SrInCuS3 (#63), using the SrYCuS3 cell parameters by DFT-HSE06 => computed minimum direct energy gap 1.440 eV
Ba2SrO3 (#63), pressurized to 4.5 GPa by DD-RSH-CAM => computed minimum direct energy gap 5.352 eV
Cd6STe5 (C222) by DFT-HSE06 => computed minimum direct energy gap 1.481 eV
Sc2GaAlN4 (#10), +1% strain applied along the [100] axis by TM => computed minimum direct energy gap 1.171 eV
MgZnSeS (P1), +2.4% biaxial strain in the (001) plane by DFT-HSE06 => computed minimum direct energy gap 2.850 eV
ZnHfO3 (#148) by N12-SX => computed minimum direct energy gap 6.214 eV
wolframite-type ScNbO4 (#13), +1% strain applied along the [001] axis by HISS => computed minimum direct energy gap 6.077 eV, strain energy E_s 0.855 meV per atom, axial stress under uniaxial loading (tensile positive) 2.418 GPa [lab value: unstrained ScNbO4 (monoclinic wolframite-type, P2/c): band gap 4.8 eV (powder, UV-vis diffuse reflectance)]
GeSc2Te4 (#166) by DFT-HSE06 => computed minimum direct energy gap 1.539 eV
RaSrBr4 (R-3m), +3% biaxial strain in the (0001) plane by LDA+SOC => computed minimum direct energy gap 3.749 eV
Sc3In2GaN6 (#156) by vdW-DF-C09 => computed minimum direct energy gap 1.313 eV
Sc2AlN3 (#164), under biaxial strain of -0.5% in the (0001) plane by evGW0@PBEsol => computed minimum direct energy gap 3.147 eV
AgY2AsTe2 (#119) by DFT-PBEsol => computed minimum direct energy gap 1.173 eV
15R-ZnS (R3m), +3.6% uniaxial strain along [11-20], other dimensions held by GW (G0W0 from r²SCAN) => computed minimum direct energy gap 3.371 eV [lab value: unstrained ZnS (sphalerite, F-43m): band gap 3.7 eV (0 K)]
PtN2 (#205), -1.5% strain applied along the [001] axis by sX-LDA => computed minimum direct energy gap 2.014 eV
CaMg2P2O8 (#147) by DFT-PBEsol => computed minimum direct energy gap 4.953 eV
Ga4AlBP6 (#156) by r²SCAN0 => computed minimum direct energy gap 2.287 eV